First-principles data

We ran PBEsol on cubic BaO3Zr (space group Pm-3m) (+1% (110) biaxial strain) (remark: without LO-TO splitting) and found that its highest-frequency Γ mode without LO–TO splitting is 495 cm⁻¹. In the lab, unstrained BaO3Zr (cubic perovskite, Pm-3m) shows a highest zone-centre phonon of 516 cm⁻¹ (single crystal, infrared reflectivity with Kramers-Kronig analysis).

We ran r2SCAN on LaLuAl2O6 (space group P4/nbm) (on the lattice of LaBiAl2O6) and found that its conduction-band effective mass is 0.68 m_e.